Calculated properties

formula & space group & system & functional & remark & result & experiment \\
\hline
Sr2Pd5Cd5 & P-6m2 & - & DFT (PBE) & - & lattice constant a 5.749 Å; unit cell dimension c 9.252 Å; mass per unit volume 7.960 g cm⁻³; mean nearest-neighbour (NN) spacing 2.884 Å; shortest Pd nearest-neighbour distance 2.764 Å; first-shell Pd bond distance (max.) 2.955 Å & - \\
Fe$_{2}$W Laves phase & - & - & EAM (force field) & - & mean atomic volume 12.8 Å³/atom & - \\
cubic BaZrO3 & Pm-3m & +1.6% biaxial strain in the (110) plane & DFT-LDA & - & mean atomic volume 14.6 Å³/atom & unstrained BaZrO3 (Pm-3m): volume = 14.73 Å³/atom (diffraction) \\
Cu$_{2}$CdSnO$_{4}$ & P$\bar{3}$m1 & (0001) in-plane biaxial strain of +2.4% & PET-OMat-S (machine-learned potential) & - & mean atomic volume 15.6 Å³/atom & - \\
lanthanum lutetium oxide & P$\bar{3}$m1 & - & RPBE & doubtful: it includes the strain energy of another functional's geometry & formation energy -3.25 eV atom⁻¹ & - \\
tin disulfide & Fd$\bar{3}$m & (001) in-plane biaxial strain of +0.5% & DFT (PBE) & - & mass per unit volume 4.113 g cm⁻³; mean nearest-neighbour (NN) spacing 2.599 Å; shortest S nearest-neighbour distance 2.599 Å; first-shell S bond distance (max.) 2.608 Å; ε$_{zz}$ (z normal to the (001) plane) -0.446 % & unstrained SnS2 (α): density = 4.5 g/cm³ \\
InLiO & P4/mmm & +1% biaxial strain in the (001) plane & DFT (PBEsol) & - & ε$_{zz}$ (z normal to the (001) plane) -0.201 % & - \\
KScPb$_{2}$O$_{6}$ & Amm2 & - & SevenNet-l3i5 (machine-learned potential) & without LO-TO splitting & highest Γ-point phonon frequency 589 cm-1 & - \\
ordered Co$_{2}$Hf$_{0.5}$Zr$_{0.5}$Si$_{2}$ & C2/m & (010) in-plane biaxial strain of -1% & r2SCAN meta-GGA & - & lattice constant a 10.17 Å; b-axis length 3.736 Å; unit cell dimension c 7.343 Å; mass per unit volume 7.886 g cm⁻³; mean nearest-neighbour (NN) spacing 2.335 Å; shortest Zr nearest-neighbour distance 2.865 Å & - \\
InGa$_{2}$P$_{2}$As & P3m1 & 2 GPa & rev-vdW-DF2 & - & mean atomic volume 22.9 Å³/atom & - \\
In$_{2}$YAlN$_{4}$ & P3m1 & (0001) in-plane biaxial strain of +1.5% & DFT (PBE) & - & ε$_{zz}$ (z normal to the (0001) plane) -1.295 % & - \\
FePdNi$_{6}$ & P4/mmm & - & EAM (force field) & - & isotropic shear modulus μ (Hill approximation) 66.23 GPa; aggregate Young's modulus Y (VRH) 174.4 GPa; elastic modulus C$_{11}$ 209.4 GPa; elastic modulus C$_{12}$ 133.8 GPa; elastic modulus C$_{13}$ 136.5 GPa; elastic modulus C$_{33}$ 196.0 GPa & - \\
ordered Cd$_{0.5}$Zn$_{0.5}$S$_{0.5}$Se$_{0.5}$ & P3m1 & - & DFT (PBE) & - & orientationally averaged effective hole mass (harmonic average) 0.295 m_e & - \\
SnGe$_{3}$HfSiAs$_{8}$ & Pm & - & LAK & - & computed bandgap energy 0.00 eV & - \\
Sc2InGaO6 & P-6m2 & - & r2SCAN meta-GGA & - & formation energy -2.81 eV atom⁻¹ & - \\
LaLuV2O8 & I-4m2 & - & DFT (PBEsol) & - & formation energy -3.10 eV atom⁻¹ & - \\